formula	symmetry	system	experiment	method	remark	volume per atom [Å^3/atom]
ordered Ta₀.₅Nb₀.₅P	P1	Imm2 order	-	GGA-PBEsol	-	15.5
Ba₂CdGeO₅	Pmm2	at 12 GPa	-	MACE-MPA-0 (machine-learned potential)	-	15.5
As₄GeMn₃Rb₂	C222	-	-	GGA-PBE	-	24.8
CsCl-type CoSi	-	-	-	PW91	-	10.9
NbPt3S6Se2	P2/m	-2% biaxial strain in the (100) plane	-	GFN1-xTB (tight binding)	-	16.9
Li₈O₆Ti	P6₃cm	-	-	GGA-PBEsol	-	9.5
Cu₅Hg	P3m1	-	-	GGA-PBE	-	14.1
O₆PbSn₂Sr	P4/mmm	-	-	MACE-MPA-0 (machine-learned potential)	-	13.9
CdCu₂O₄Sn	C2/m	-0.75% biaxial strain in the (001) plane	-	r²SCAN	-	13.9
ordered Cs₀.₅Rb₀.₅PbBr₃	P4/mmm	-	-	PET-OMat-S+D3(BJ) (machine-learned potential)	-	41.4
Cu₅IrTi₃W	Amm2	at 6 GPa	-	GGA-PBEsol	-	13.0
CGe₂Si	Cm	-	-	DFT-LDA	-	16.7
NbTiCN	P3m1	-	-	GGA-PBE	-	11.0
HfIn₂O₇Si	Cm	-	-	GGA-PBEsol	-	13.5
orthorhombic MgGeN2	Pna21	+2% biaxial strain in the (100) plane	-	PET-MAD-S 1.6 (machine-learned potential)	-	12.1
AlW₃	Fm3̄m	-	-	GGA-PBEsol	-	15.4
Al₆As₃PSb₂	Pmm2	-	-	DFT-LDA	-	24.0
ideal beta-cristobalite GeO2	Fd-3m	-	GeO2 (P42/mnm): volume 9.23 Å³/atom (diffraction)	revPBE	-	22.1
Ni₃Pd₂PtSi₃	Amm2	-	-	MACE-MPA-0 (machine-learned potential)	-	12.8
ordered In₀.₅Al₀.₅P₀.₇₅As₀.₂₅	R3m	-1.2% biaxial strain in the (0001) plane	-	GFN1-xTB (tight binding)	-	23.4
CdMg₂O₃	C2/m	-0.75% biaxial strain in the (100) plane	-	GGA-PBEsol	-	10.6
BiGaO₃	R3̄	-	-	SevenNet-0+D3(BJ) (machine-learned potential)	doubtful: it relaxed to a cell whose proportions differ from the given one's by over 8%	13.4
Ge5Sn3	P3m1	-1.2% uniaxial strain along [0001]	-	GGA-PBE	-	28.2
LiNb2O5	Cmmm	+0.75% uniaxial strain along [010]	-	optB88-vdW	-	12.4
PtNi3Si4	Pm	+1.5% uniaxial strain along [010]	-	GGA-PBE	-	13.1
Co₃Rh	Pmm2	-1.5% uniaxial strain along [001]	-	MACE-MPA-0 (machine-learned potential)	-	11.8
AlAs₆Ga₅	P3m1	-	-	GGA-PBEsol	-	23.0
γ-TiH	P42/mmc	+1.5% biaxial strain in the (001) plane	-	GGA-PBE	-	10.2
CuS₂Zn	P4̄m2	+2% biaxial strain in the (110) plane	-	PBE+D3(BJ)	-	18.4
ordered Ge₀.₂₅Si₀.₇₅	Cm	-	-	PET-OMAD-S (machine-learned potential)	-	20.6
O₅TaV	I4mm	-	O5TaV (Pnma): volume 16.19 Å³/atom (diffraction)	GGA-PBEsol	-	16.8
GaO₆Y₃	R3	-	-	GGA-PBE	-	13.4